Compound  Symmetry  System  Method  Remark  Calculated band gap [eV]  measured
phenacite-type Zn2GeO4  -  ε = -3% along [0001], all other strain components zero  HSE06 hybrid DFT  -  4.14  unstrained Zn2GeO4 (R-3): band gap 4.9 eV (300 K)
tetragonal Pd6Si  #123  fixed Au6Si cell  DFT-LDA  -  0.00  -
cubic SnTe  -  -2.4% uniaxial deformation along [001]  rVV10  -  0.00  unstrained SnTe (Fm-3m): band gap 0.2 eV
monoclinic Ti2NbSiGe5  #5  pressurized to 4 GPa  DFT (PBEsol)  -  0.00  -
tetragonal Nb3P2  #127  -  DFT (PBEsol)  -  0.00  -
V4Mn5O12  C2/c  -  HSE06 hybrid DFT  doubtful  0.54  -
NaSrPbNbO6  F-43m  -  r2SCAN meta-GGA  -  2.26  -
cubic Cs2NaCoC6N6  #225  -  DFT-LDA  -  4.27  -